We ran DFT-PBEsol on the (100) surface of SnSb [I-4m2] (6.0 Å film) and found that its WF is 4.01 eV.
When Ga_Pt (next to 3 S and 3 Te) in Pt2S2SeTe [No. 156] (25% Ga) is calculated with rev-vdW-DF2, the lattice constant a is 3.700 Å, the cell parameter along the c axis is 10.61 Å, the average bond length at the dopant site (6 nearest neighbors) is 2.689 Å and the relative change in volume per atom is 4.823 %.
We ran rev-vdW-DF2 on a nanosheet of TiZr2Se6 [No. 12] (2 layers) and found that its electronic DOS in a window of about ±0.2 eV centered on the Fermi energy is 0.162 states/eV per atom.
We ran DFT-PBEsol on V_O^× (site 3 of 8) in Ti2ZrHfO8 [No. 6] (24-atom cell, from the pure elements) and found that its E_form is 5.99 eV.
We ran DFT-PBEsol on a (11-20) film of AlBN2 (about 8 Å thick ({110} on the underlying cubic axes), with As for the outermost Al) and found that its computed lowest direct band-gap energy E_dir is 2.549 eV.
In experiments on SiO2 (P42/mnm), the optical gap is 8.75 eV (single crystal, 290 K, optical absorption threshold). We ran BLYP on alpha-quartz silicon dioxide and found that its computed lowest direct band-gap energy E_dir is 5.910 eV.
We ran PBEsol+D3 on Mg_In (next to 3 P and 1 Sb) in Al4In4P4Sb3As [No. 160] (1 in 8) (remark: doubtful: it includes the strain energy of another functional's geometry) and found that its ΔE_sub is -0.02 eV.
In the lab, BaCl2 (Fm-3m) shows a volume of 32.95 Å³/atom (diffraction). When Fe2P-type barium chloride is calculated with MACE-MPA-0 (machine-learned potential), the volume per atom is 30.4 Å3/atom.
When the (010) AlIn2N3 surface [No. 44] (5.1 Å film) is calculated with DFT-PBE (remark: doubtful: it includes the strain energy of another functional's geometry), the surface energy is 1.56 J/m^2.
When Cu_Ni in NiPdGeSi [No. 4] (1 in 8) is calculated with r2SCAN+rVV10, the electronic DOS in a window of about ±0.4 eV centered on the Fermi energy is 0.335 states/eV per atom.
We ran DFT-r2SCAN on the (11-20) surface of NiFe [P-6m2] (7.4 Å film) and found that its WF is 4.12 eV.
When a vanadium dopant on a Si site (site 1 of 2) in ZnMgSi2O6 [No. 146] (12.5% V) is calculated with DFT-PBEsol, the computed maximum gap around the Fermi energy is 2.293 eV and the computed energy separation between the highest filled and lowest empty states is 0.257 eV.
We ran DFT-r2SCAN on the (11-20) SnPbSeTe surface [No. 160] (6.6 Å film) and found that its electron affinity (EA) is 3.93 eV.
When Sb_Te (site 4 of 4) in SnGe4STe4 [No. 8] (1 in 12) is calculated with rVV10, the ΔE_sub is 0.77 eV.
Measurements on CdSe (F-43m) find a band gap of 1.7 eV (zincblende, 300 K). We ran HSE06@PBE on zinc-blende CdSe [F-43m] and found that its computed lowest direct band-gap energy E_dir is 1.321 eV.
In experiments on Nb2O5 (monoclinic), the formation enthalpy is -1897 kJ/mol (298 K). When B-niobia [No. 15] is calculated with WC (remark: doubtful: it includes the strain energy of another functional's geometry), the ΔEf is -2.85 eV per atom.
When a nanosheet of Ni3VTe8 [No. 12] (1 layer) is calculated with rVV10, the electronic DOS in a window of about ±0.2 eV centered on the Fermi energy is 0.621 states/eV per atom, the spin polarisation near the Fermi level is 26.44 % and the largest atomic spin magnetic moment is 1.441 μ_B.
We ran DFT-PBE on a (110)-oriented film of gallium(III) phosphide (about 12 Å thick, with Sb for the outermost P) and found that its ionisation energy is 4.09 eV.
When a (010) film of TiAl2 (about 12 Å thick, with Co for the outermost Al) is calculated with DFT-PBE, the mean nearest-neighbor separation is 2.638 Å, the geometric thickness (center to center of the outermost atoms) is 10.03 Å and the nearest-neighbour distance from a substitution site to the rest of the slab is 2.500 Å.
When a nanosheet of Mo2WS6 [No. 8] (2 layers) is calculated with MACE-MPA-0+D3(BJ) (machine-learned potential), the cleaving energy is 0.55 J/m^2.
We ran DFT-PBE on the (100) CoMoSi surface [No. 62] (9.1 Å film) and found that its surface energy is 3.08 J/m^2.
We ran DFT-HSE06 on Bi_Sn in ordered Sn0.5Ge0.5O2 [No. 119] (1 in 5) and found that its computed energy separation between the highest filled and lowest empty states is 0.273 eV and its largest atomic spin magnetic moment is 0.223 μ_B.
We ran DFT-PBE on ordered Hf0.5Ti0.5S2 [No. 7] and found that its K0 is 74 GPa.
We ran DFT-PBE on W_Ti (next to 4 C and 2 N) in Ti5C2N3 [No. 12] (1 in 15) and found that its lattice constant a is 10.04 Å, its length of lattice vector b is 3.025 Å, its cell parameter along the c axis is 7.432 Å, its average bond length at the dopant site (6 nearest neighbors) is 2.159 Å and its relative change in volume per atom is 0.192 %.